When a neutral Ga vacancy (site 2 of 6) in trigonal As2 Ga3 Sb1 (P3m1) (supercell of 36 atoms) is calculated with DFT (PBE), the mean radial displacement of the defect's first coordination shell (positive outward) is -0.176 Å and the largest atomic shift in the host crystal is 0.280 Å. We ran DFT (r2SCAN) on a Ge-on-B substitution (next to 6 B) in rhombohedral As1 B6 (R-3m) (sublattice concentration 1/24) (remark: doubtful: it includes the strain energy of another functional's geometry) and found that its substitution energy is 3.22 eV. When trigonal Cd3 Mg3 S3 Se2 Te1 (P31m) is calculated with PET-MAD-S 1.6 (machine-learned potential), the G_VRH is 17.40 GPa, the E_VRH is 46.83 GPa, the maximum phonon frequency at Γ (simulation cell) is 335.1 cm^-1 and the enthalpy of mixing ΔH_mix from the P3m1 end members MgCdSTe and MgCdSSe is -0.938 meV/atom. When the (10-10) facet of rhombohedral Cu1 Ta1 (R-3m) (4.8 Å thick) is calculated with DFT (PBEsol), the surface formation energy is 2.09 J/m2. When tetragonal Ge1 Hf1 O8 Si1 Sn1 (I-4) is calculated with DFT (r2SCAN), the enthalpy of mixing ΔH_mix from the I-4 end members HfSnGe2O8 and HfSnSi2O8 is 10.49 meV/atom. When BaSi2 (P6/mmm) is calculated with DFT (PBE) (remark: doubtful: it includes the strain energy of another functional's geometry), the formation energy is -0.40 eV per atom. Experimentally, BaSi2 (Pnma) has a formation enthalpy of -140 kJ/mol (powder, Knudsen effusion vapour pressures). When a neutral Ge vacancy (site 1 of 2) in a sheet of GeAsSe (24-atom cell, from the pure elements) is calculated with DFT (PBEsol), the formation energy E_f is 2.17 eV. We ran DFT (PBEsol) on an Al-on-Si substitution (site 4 of 5) in monoclinic ordered TaWGe1.5Si2.5 (Pm) (10% Al doping) and found that its density of states N(E) averaged over approximately EF ± 0.4 eV is 0.270 states/eV per atom. When the (11-20) facet of rhombohedral ordered Ga0.6Al0.4P0.4As0.6 (R3m) (4.0 Å thick) is calculated with DFT (PBE), the nearest-neighbor distance averaged over all atoms is 2.369 Å, the z_max − z_min of the slab's atomic positions is 2.629 Å and the smallest interatomic separation is 2.301 Å. We ran HSEsol on the (010) facet of orthorhombic Pb3 S2 Se1 (Immm) (6.0 Å thick) and found that its theoretical minimum direct band gap is 1.964 eV. We ran DFT (r2SCAN) on alpha-AlF3 and found that its length of lattice vector a is 4.873 Å and its unit-cell parameter c is 12.48 Å. In experiments on it, a = 4.931, c = 12.446 Å (powder X-ray diffraction). We ran HSE06+D3(BJ) on an As-on-Te substitution (site 2 of 5) in rhombohedral Be1 Cd2 Mg2 Te5 (R3m) (6.67% As doping) and found that its theoretical largest eigenvalue gap in the neighborhood of the Fermi level is 1.930 eV and its theoretical highest occupied to lowest unoccupied eigenvalue gap is 0.000 eV.